Simulation summary

cubic IrPS (space group P213, cubic)
functional: r²SCAN
volume: 15.2 A^3/atom

triclinic Cu3Nb2O8 (space group P-1, triclinic)
functional: HSE06
remark: without scattering by spins
300 K lattice thermal conductivity (LTC) along a from the Peierls–Boltzmann equation using HSE06: 7.97 W/(m·K)
κL along b at 300 K (BTE, HSE06): 7.66 W/(m·K)
κL,c (300 K, BTE, HSE06): 4.83 W/(m·K)
direction-averaged LTC in the isotopically pure limit at 300 K (phonon BTE at the HSE06 level): 6.62 W/(m·K)
HSE06 BTE lattice thermal conductivity κL in the best-conducting direction at 300 K: 8.96 W/(m·K)
measured: thermal conductivity 6.1 W/(m K) (polycrystal, 95% dense, 295 K, xenon flash)

orthorhombic AsAu2Cu2IrPt3 (space group Amm2, orthorhombic)
functional: r2SCAN+rVV10
net magnetization: 0.00 μB/atom

cubic Nb2ReRu (space group Fm-3m, cubic)
functional: isotropic Eliashberg theory in r2SCAN
superconducting critical temperature Tc (isotropic Migdal–Eliashberg, r2SCAN): 12.9 K

Ba4RuO6 (space group R-3c)
functional: r²SCAN
elastic shear modulus: 41 GPa
E: 105 GPa

SrHfZr2N4 (space group R3m)
functional: the Boltzmann equation for a metal (on r2SCAN's electron-phonon coupling, with PBEsol's spin-orbit correction)
r2SCAN electron mean free path at 300 K, including any spin-orbit correction: 6.5 nm
ρph(300 K) from r2SCAN with any SOC correction: 33.31 μΩ cm
300 K resistivity of 8-nm-wide square nanowires from r2SCAN, corrected for spin-orbit interaction where applicable: 50.6 μΩ cm
electron Drude lifetime τD at T = 300 K from r2SCAN, with spin–orbit correction if any: 6.7 fs
ratio of the resistivity along the least conductive direction to that along the most conductive: 1.07
phonon-limited resistivity along the most conductive direction at 300 K: 32.60 μΩ cm

orthorhombic AlMg2N4Ta (space group Pmn21, orthorhombic)
functional: r²SCAN
volume: 12.3 A^3/atom

hexagonal AlGaGeNi3 (space group P-6m2, hexagonal)
functional: PBEsol
elastic shear modulus: 76 GPa
E: 197 GPa

cubic GeIn3O6 (space group Ia-3, cubic)
functional: r2SCAN+rVV10
energy width ΔE of the transparent range above the lowest plasmon resonance: 2.97 eV
width of the spectral range with hyperbolic behavior: 0.00 eV
chroma √(a*² + b*²): 20
L*: 16
colour coordinate a*: 8
CIELAB yellow-blue coordinate b*: -18

cubic ordered Nb3In0.5Ga0.5 (space group Pm-3, cubic)
functional: r²SCAN
E_f: -0.13 eV per atom

tetragonal CdSe4SiZn (space group I-4, tetragonal)
functional: r²SCAN
E_f: -0.67 eV per atom

inverse spinel Ga2MgO4 (space group P4122, tetragonal), temperature: 300
functional: Boltzmann equation in r2SCAN
BTE-calculated mean phonon thermal conductivity κph at 300 K using the r²SCAN functional: 28.10 W/(m·K)
lattice thermal conductivity along the least conductive direction at 300 K (r2SCAN): 27.3 W/(m·K)
anisotropy factor κ_lat(max)/κ_lat(min) at T = 300 K from the BTE with the r2SCAN meta-GGA: 1.08
mean fractional phonon linewidth at T = 300 K from r²SCAN Boltzmann transport calculations: 0.96 %
wave-like tunneling fraction of the lattice thermal conductivity at 300 K from the Boltzmann transport equation with r2SCAN: 1.87 %
measured: Ga2MgO4 (spinel, Fd-3m): thermal conductivity 16.26 W/(m K) (single crystal, 298 K)

monoclinic AgBaBiSe3 (space group P21/m, monoclinic)
functional: r2SCAN+rVV10
elastic shear modulus: 22 GPa
E: 56 GPa

orthorhombic GaIn2O8ScSr2 (space group Pmc21, orthorhombic), no spin
functional: r²SCAN
computed Eg: 3.23 eV

tetragonal Cd2HgS2Se (space group I-4m2, tetragonal)
functional: HSE06
computed Eg: 1.30 eV

W5B2C4 (space group P63/mmc), (10-11) surface
functional: r²SCAN
vacuum work function: 5.08 eV

InGaAl3BiSb4 (space group R3m), (11-20) surface
functional: r2SCAN+rVV10
ionization energy: 4.84 eV

monoclinic CaMo2O7 (space group P21, monoclinic)
functional: r2SCANh
remark: without LO-TO splitting
top zone-centre optical mode: 1028 1/cm

cubic BeTe (space group F-43m, cubic), temperature: 300
functional: r²SCAN
r2SCAN Boltzmann-transport lattice thermal conductivity κl along the best-conducting direction at 300 K: 77.35 W/(m·K)
directionally averaged lattice thermal conductivity κl at 300 K for a monoisotopic composition (Peierls–Boltzmann equation, r2SCAN): 152.78 W/(m·K)
Γ_4ph/Γ_total of heat-carrying phonons at 300 K (r2SCAN, BTE): 10.1 %
phonon mean free path at which the normalized cumulative κL reaches 0.5 (BTE with r2SCAN, T = 300 K): 162.3 nm
lattice thermal conductivity κa at 300 K from r2SCAN BTE calculations: 77.35 W/(m·K)
lattice thermal conductivity along the b axis at 300 K (BTE, r2SCAN): 77.35 W/(m·K)

cubic AcGaO3 (space group Pm-3m, cubic)
functional: r²SCAN
net magnetization: 0.00 μB/atom

orthorhombic CsPZn (space group Cmce, orthorhombic)
functional: r2SCAN+rVV10
compression modulus: 34 GPa

Hf4Si3 (space group Cmcm)
functional: a learned potential, on a structure that the potential relaxed and DFT didn't
equilibrium volume V0 from ML force field relaxation only (no DFT relaxation): 17.85 A^3/atom
energy of formation ΔEf from a machine-learned interatomic potential at the geometry optimized with that potential rather than DFT: -0.713 eV per atom
MLP-predicted formation energy with respect to competing phases for a structure relaxed by the MLP only, without DFT: 131 meV/atom

ilmenite-type GeO3Zn
functional: r²SCAN
density: 6.26 g/cc
energy relative to competing phases: 16 meV/atom
cohesive energy of the solid: 4.53 eV per atom

tetragonal Hf2Nb7TcV2 (space group P4/mmm, tetragonal)
functional: r²SCAN
density: 9.49 g/cc
cohesive energy of the solid: 6.16 eV per atom
electronic DOS g(EF): 1.328 per eV per atom

orthorhombic Ga2GeO5 (space group Pnnm, orthorhombic)
functional: r²SCAN
E_f: -1.97 eV per atom

WMo6 (space group R-3m)
functional: r2SCAN+D4
elastic shear modulus: 135 GPa
E: 350 GPa

trigonal GaLaN2 (space group P3121, trigonal)
functional: r²SCAN
volume: 15.2 A^3/atom

hexagonal B4CdN4 (space group P-6m2, hexagonal)
functional: r2SCAN+rVV10
volume: 10.9 A^3/atom

tetragonal Ni2O8PbV2 (space group I41cd, tetragonal), temperature: 300
functional: Boltzmann equation in r2SCAN+U
mean relative phonon linewidth at 300 K (r2SCAN+U): 2.2 %
r2SCAN+U coherence fraction κC/(κP + κC) at 300 K: 23 %

rhombohedral CoFeSi2(2-1-16) (space group R3, rhombohedral)
functional: r²SCAN
surface energy: 2.18 J/m2

MoO2Cl2 (space group R32)
functional: r²SCAN
compression modulus: 12 GPa

AgBiO2 (space group R-3m), (01-12) surface
functional: r2SCAN+rVV10
surface energy: 0.08 J/m2